SrMoF₆ (I4/m, no. 87) (+1% uniaxial strain along [110]) was studied in vdW-DF-C09, where its net magnetic moment μ equals 0.2 μB per atom. Within DFT-HSE06, CoPd₃ (P4/mmm, no. 123) (+2% biaxial strain in the (001) plane, other dimensions held) is found to have a net magnetic moment μ of 0.8 μB per atom. As measured, unstrained CoPd3 (phase not stated) has a saturation moment per atom of 0.85 μB (extrapolated to 0 K and infinite field, magnetic induction). LiRuP₂O₆ (R3, no. 146) was studied in DFT-r2SCAN, where its net magnetic moment μ equals 0.1 μB per atom. Within DFT-PBEsol, FeGeN₂ (P6₃/mmc, no. 194) is found to have a net magnetic moment μ of 0.4 μB per atom. Within r2SCAN+rVV10, V2Mn3Si (R-3m) (remark: doubtful) is found to have a net magnetic moment μ of 0.6 μB per atom. nickel orthosilicate spinel was studied in DFT-r2SCAN, where its net magnetic moment μ equals 0.6 μB per atom. full-Heusler CrCo₂Al (+1% biaxial strain in the (001) plane) was studied in DFT-HSE06, where its net magnetic moment μ equals 0.8 μB per atom. Measurements on unstrained CrCo2Al (Fm-3m) find a saturation moment per atom of 0.325 μB (low temperature compared to Tc, SQUID magnetometry). Within DFT-r2SCAN, Gd₂Si₂O₇ (gadolinium pyrosilicate) (C2/m, no. 12) (at 5 GPa) is found to have a net magnetic moment μ of 1.3 μB per atom. Within PBEsol+SOC, CrNi₅ (F-43m, no. 216) (remark: not the ground state) is found to have a net magnetic moment μ of 0.2 μB per atom. Within DFT-r2SCAN, Gd₃GaO (Pm-3m, no. 221) (remark: not the ground state) is found to have a net magnetic moment μ of 4.5 μB per atom. CuC₂N₂S₂ (P-1, no. 2) was studied in HISS (remark: not the ground state), where its net magnetic moment μ equals 0.1 μB per atom. Within DFT-r2SCAN, Sc₃CoPt₂ (P4/mmm, no. 123) is found to have a net magnetic moment μ of 0.1 μB per atom. Co₄AlIn₂Ge (Pmmm, no. 47) was studied in DFT-r2SCAN, where its net magnetic moment μ equals 0.3 μB per atom. Within DFT-HSE06, FeTaO₄ (iron(III) tantalate) (I-4m2, no. 119) is found to have a net magnetic moment μ of 0.0 μB per atom. VFeRhPt (Pmmm, no. 47) was studied in optB88-vdW (remark: doubtful), where its net magnetic moment μ equals 0.4 μB per atom. Mn₂Bi (P4/nmm, no. 129) was studied in WC (remark: not the ground state), where its net magnetic moment μ equals 2.4 μB per atom. MgCeSn (I4/mmm, no. 139) (+2% biaxial strain in the (100) plane) was studied in DFT-PBEsol, where its net magnetic moment μ equals 0.3 μB per atom. MnRu₂Bi (Fm-3m, no. 225) (on the lattice of MnRu2Sb) was studied in DFT-PBEsol, where its net magnetic moment μ equals 1.0 μB per atom. Within DFT-r2SCAN, MnFeZn4 (P4/mmm) (+0.8% uniaxial strain along [100]) is found to have a net magnetic moment μ of 1.1 μB per atom. Ni₂PdO₄ (Cmmm, no. 65) was studied in DFT-PBEsol (remark: not the ground state), where its net magnetic moment μ equals 0.5 μB per atom. Mn2NiPt9 (P-3m1) was studied in WC, where its net magnetic moment μ equals 0.8 μB per atom. Within DFT-r2SCAN, L12 Ni₃Pd (Pm-3m, no. 221) is found to have a net magnetic moment μ of 0.7 μB per atom. When Ni0.75Pd0.25 (alloy, Fm-3m) is measured, the saturation moment per atom is 0.59 μB. Co₃NiMn₄ (Im-3m, no. 229) was studied in r2SCAN+rVV10, where its net magnetic moment μ equals 2.1 μB per atom. Within EV93, CuCl₃ (C2/m, no. 12) (-1.2% uniaxial strain along [001]) is found to have a net magnetic moment μ of 0.0 μB per atom.